Simulation summary

AsClHg₂ (Pmma) by HSE06 => calculated minimum direct band gap 1.22 eV
BrCl₄Ge (P3̄) by HSE06 => calculated minimum direct band gap 2.66 eV
NaUVO6 (Cmcm) by r²SCAN+rVV10 => calculated minimum direct band gap 1.67 eV
beta-copper monochloride by HSE06 => calculated minimum direct band gap 2.46 eV [lab value: CuCl (F-43m): band gap = 3.5 eV (direct, approximate)]
AsBa₂NSr (Cmcm) by HSE06 => calculated minimum direct band gap 1.40 eV, theoretical density 5.11 g cm⁻³, signed distance to the hull of all other phases (positive above) 31 meV atom⁻¹
Cl₄GaI (C2) by HSE06 => calculated minimum direct band gap 3.09 eV
La₂MgO₄ (Cmce) by HSE06 => calculated minimum direct band gap 4.67 eV
CdO₆Sn₂Sr (R3) by HSE06 => calculated minimum direct band gap 3.43 eV, theoretical density 6.43 g cm⁻³
GaGe₂Te (R3m) by HSE06 => calculated minimum direct band gap 0.85 eV
Ag₂Cl₄KNa (Pmmm) by r2SCAN => calculated minimum direct band gap 2.03 eV
BaFSbZn (P4/nmm) by HSE06 => calculated minimum direct band gap 0.18 eV, theoretical density 5.84 g cm⁻³, signed distance to the hull of all other phases (positive above) -14 meV atom⁻¹
Cl₄HfTi (Pmmn) by HSE06 => calculated minimum direct band gap 1.33 eV
NaReP2 (P63/mmc) by HSE06 => calculated minimum direct band gap 1.62 eV
yttrium(III) fluoride (YF₃) (P3̄m1) by HSE06 => calculated minimum direct band gap 9.99 eV
ThZrSe6 (Pm) by HSE06+D3 => calculated minimum direct band gap 1.47 eV, theoretical density 6.62 g cm⁻³, signed distance to the hull of all other phases (positive above) 76 meV atom⁻¹
NaRaF3 (I4/mcm) by r²SCAN+rVV10 => calculated minimum direct band gap 7.03 eV
LiVRhGa (F-43m) by HSE06 => calculated minimum direct band gap 1.05 eV
AlBa₂O₆Sb (Fm3̄m) by r2SCAN => calculated minimum direct band gap 2.30 eV
BrCdF (R3̄m) by HSE06 => calculated minimum direct band gap 3.73 eV
M'-YTaO4 (P2/c) by HSE06 => calculated minimum direct band gap 6.12 eV, calculated electronic band gap E_g with SOC included 5.69 eV [lab value: optical gap = 5.1 eV (at an unstated temperature, from absorption and luminescence, on a powder); YTaO4 (C2/c): band gap = 5.0 eV (transmittance)]
Ca2Ge (Fm-3m) by r2SCAN => calculated minimum direct band gap 0.82 eV
LiCdO (R-3m) by HSE06 => calculated minimum direct band gap 1.29 eV, theoretical density 4.96 g cm⁻³, signed distance to the hull of all other phases (positive above) 214 meV atom⁻¹
dolomite-type BaTi(BO3)2 (R-3) by HSE06 => calculated minimum direct band gap 4.37 eV, theoretical density 4.16 g cm⁻³
YB7O12 (P-3) by r2SCAN => calculated minimum direct band gap 5.01 eV
MgSe₄SiTl₂ (P4/nbm) by r²SCAN+rVV10 => calculated minimum direct band gap 0.81 eV
rubidium tantalate (RbTaO₃) (Amm2) by HSE06 => calculated minimum direct band gap 4.42 eV, calculated electronic band gap E_g with SOC included 3.71 eV
O₆SbSr₂Y (Fm3̄m) by HSE06 => calculated minimum direct band gap 5.58 eV
ZnGeTe5 (I-4) by HSE06 => calculated minimum direct band gap 1.17 eV
H₆SiSr (R3̄m) by rev-vdW-DF2 => calculated minimum direct band gap 2.91 eV
AgS₂Y (I4₁/amd) by HSE06 => calculated minimum direct band gap 3.36 eV, theoretical density 4.88 g cm⁻³, signed distance to the hull of all other phases (positive above) 24 meV atom⁻¹
cubic perovskite lead metagermanate by HSE06 => calculated minimum direct band gap 3.10 eV, theoretical density 9.67 g cm⁻³, signed distance to the hull of all other phases (positive above) 224 meV atom⁻¹ [lab value: PbGeO3 (phase not stated): density = 6.54 g/cm³ (single crystal)]
rubidium cyanate (RbOCN) (P4/mmm) by HSE06 => calculated minimum direct band gap 5.62 eV